Simulation summary

According to r2SCAN meta-GGA, the (01-1) surface plane of PbZn15Ge16As8P24 (P1) (remark: may be polar) has a surface formation energy of 0.84 J m⁻². According to r2SCAN+rVV10, the (0001) surface plane of Bi2Sr2Te5 (P-3m1) has a χ (semilocal DFT) of 4.47 eV and an ionisation potential from a semi-local functional of 5.27 eV. According to r2SCAN+U, CrScTeO6 (P321) has a D_calc of 5.30 g/cc and a signed distance to the hull of all other phases (positive above) of 7 meV atom⁻¹. According to HSE06, as a correction to r2SCAN+rVV10, the (101) surface of K2HoF5 (Pnma) (remark: 4f levels left out) has an ionisation potential at the HSE06 level of 8.68 eV and a HSE06 electron affinity of -0.67 eV. At the r2SCAN meta-GGA level, AgPbSbS3 (P21/c) shows a D_calc of 5.96 g/cc, a signed distance to the hull of all other phases (positive above) of 6 meV atom⁻¹ and a cohesive energy (E_coh) of 3.24 eV/atom. Measurements on it find a density of 6.22 g/cm³ (freieslebenite, calculated from X-ray cell). According to r2SCAN+rVV10, interstitial Ag in HgCd4Te5 (R3m) has a relaxation volume of one Ag interstitial of 18.5 Å^3 and an Ag-induced change in net cell magnetic moment (one atom added) of 0.00 μ_B. At the r2SCAN meta-GGA level, Cu2MnAl Heusler alloy (Fm-3m) shows a shear elastic modulus of 54 GPa and a Young's modulus of elasticity of 142 GPa. When Cu2MnAl (Fm-3m) is measured, the shear modulus is 50.9 GPa (300 K, Hill average of the elastic constants measured by Michelutti et al.) and the Young's modulus is 132.2 GPa (300 K, Hill average of the elastic constants measured by Michelutti et al.). According to r2SCAN meta-GGA, the (112) surface of Y2Ni2Al (Immm) (no spin) has a workfunction of 3.54 eV. According to the study of a defect (r2SCAN, against HSE06's band edges), vanadium at the Sn position in SnCa7N6 (Ibam) has a defect formation energy E_f (E_F at midgap, most favorable chemical potentials) of -0.20 eV. At the HSE06+D3 level, InGeSe3 (P-31m) shows a magnetic moment per atom of 0.00 Bohr magnetons per atom. At the HSE06 hybrid DFT level, HgCuAgSiSe4 (Pc) shows a computed smallest valence-to-conduction band separation at the same k-point of 1.00 eV and a bandgap calculated with spin–orbit coupling (SOC) of 0.96 eV. At the r2SCAN meta-GGA level, FeHf2Ge2 (C2/m) shows a D_calc of 11.10 g/cc, a signed distance to the hull of all other phases (positive above) of 40 meV atom⁻¹, a cohesive energy (E_coh) of 5.60 eV/atom and a total DOS at the Fermi energy of 0.40 per eV per atom. According to r2SCAN+rVV10, Bi2La4Te (I4/mmm) (remark: the magnetic order is undecided) has a maximum atomic magnetic moment μ_max of 0.15 μ_B, a μ_0M of 0.01 T, an absolute DOS spin polarization at E_F of 8 % and a lowest energy among non-FM spin configurations, referenced to FM of 1 meV per magnetic atom. According to r2SCAN+U, the (01-3) surface plane of Fe11Mn13O32 (P-1) has an anion-site hydrogen adsorption energy ΔE_ads of -0.93 eV. At the DD-RSH-CAM, as a correction to r2SCAN+rVV10 level, the (0001) surface of rhombohedral Bi2Se3 (R-3m) shows a DD-RSH-CAM ionization potential of 5.86 eV and an EA (DD-RSH-CAM) of 5.06 eV. At the r2SCAN meta-GGA level, defect chalcopyrite Ga2MnSe4 shows a volume of 25.2 A^3/atom. When it is measured, the volume is 24.76 Å³/atom (diffraction). According to RPBE, the (100) surface plane of RuSb3 (Im-3) (slab: large) has a RPBE ΔE_ads(*H) of 0.02 eV. At the HSE06 hybrid DFT level, InZnAgSe3 (C2221) shows a computed energy band gap of 1.22 eV. According to r2SCAN+rVV10, In3Ba9O2 (P-3m1) has a ΔH_f of -1.10 eV/atom. At the r2SCAN meta-GGA level, the (10-11) surface of CaAgP (P63/mmc) shows a surface formation energy of 0.90 J m⁻². According to r2SCAN+rVV10, scheelite-type MoPbO4 has a D_calc of 6.92 g/cc, a signed distance to the hull of all other phases (positive above) of -95 meV atom⁻¹ and a cohesive energy (E_coh) of 5.42 eV/atom. Experiment gives MoPbO4 (I41/a) a density of 6.816 g/cm³ (wulfenite (scheelite type), 298 K, X-ray density, X-ray diffraction). According to r2SCAN+rVV10, ZnK4As2 (R-3m) has a magnetic moment per atom of 0.00 Bohr magnetons per atom. At the r2SCAN+rVV10 level, NiAl15Sb12As4 (R3m) shows a maximum atomic magnetic moment μ_max of 0.96 μ_B, a μ_0M of 0.02 T, an absolute DOS spin polarization at E_F of 35 % and a lowest energy among non-FM spin configurations, referenced to FM of 7 meV per magnetic atom. According to r2SCAN+D4, TaTe5 (Cmcm) has a sliding energy barrier of 3.71 meV/Å² and a sliding barrier ΔE_slide (larger value if there are two inequivalent gaps) of 3.71 meV/Å².